Computed values

* magnesium yttrium gallium silicide Mg2Y6Ga3Si in I4mm: r2SCAN meta-GGA cell parameter a 5.138 Å, unit-cell parameter c 21.77 Å, mass per unit volume 4.733 g/cm^3, average distance from each atom to its closest neighbor 3.096 Å
* strontium lanthanum selenide SrLa2Se3 in P-3m1: r2SCAN+SOC atomic volume 29 Å3/atom
* Mo-Rh-Ni compound MoRhNi in P63/mmc: PET-OMat-S (machine-learned potential) ΔHf 0.1 eV/atom
* Mg2NF in R-3m: DFT-LDA ΔHf -2.0 eV/atom
* ScHAt2 in P63/mmc: HSE06+D3 atomic volume 26 Å3/atom
* indium gallium aluminum phosphide In3Ga2Al2P7 in R3m: GFN1-xTB (tight binding) atomic volume 24 Å3/atom
* lanthanum scandium indium nitride LaSc2InN4 in P4/mmm: r2SCAN meta-GGA calculated band gap 0.0 eV
* calcium aluminum titanium oxide CaAl2TiO6 in R3: MS-PBEl ΔHf -3.0 eV/atom
* barium tin sulfide Ba2SnS4 in P21/m: GGA-PBEsol direction-averaged hole mass mh (harmonic mean) 0.529 m0, Hill shear modulus 11.89 GPa, VRH-averaged elastic modulus E 31.63 GPa, highest zone-center phonon frequency of the computed cell 365.8 cm^-1, Hill-averaged Poisson ratio 0.330, polycrystalline longitudinal sound velocity 3.290 km s⁻¹
* Mg-La compound Mg3La in Fm-3m: vdW-DF ΔHf -0.1 eV/atom; vs measured: formation enthalpy = -12.9 kcal/mol (298 K)
* niobium diselenide in C2/m: PBEsol+DMFT largest screened d-shell local moment in the paramagnetic phase 0.171 μB, max. instantaneous d moment 1.708 μB, quasiparticle mass enhancement 1.125
* lead metaniobate in C2/m, +1.5% biaxial strain in the (001) plane: GGA-PBEsol atomic volume 15 Å3/atom; vs measured: unstrained PbNb2O6 (R3m): volume = 13.62 Å³/atom (diffraction)
* MoCr2Al in Fm-3m: GGA-PBEsol net spin moment 0.7 μB/atom
* FeAsTe in P21/c, -3% uniaxial strain along [010], other dimensions held: r2SCAN meta-GGA (remark: without LO-TO splitting) ω_max(Γ) 342 cm^-1
* MgCd2Zn2S5 in R3m: r2SCAN0 calculated smallest direct gap 3.695 eV
* potassium strontium rhodium hydride KSrRhH6 in F-43m, +2% biaxial strain in the (110) plane: r2SCAN meta-GGA softest optical mode frequency at q = 0 (negative if unstable) 110.2 cm^-1, mean high-frequency relative permittivity 3.351, long-wavelength index of refraction (isotropic average) 1.831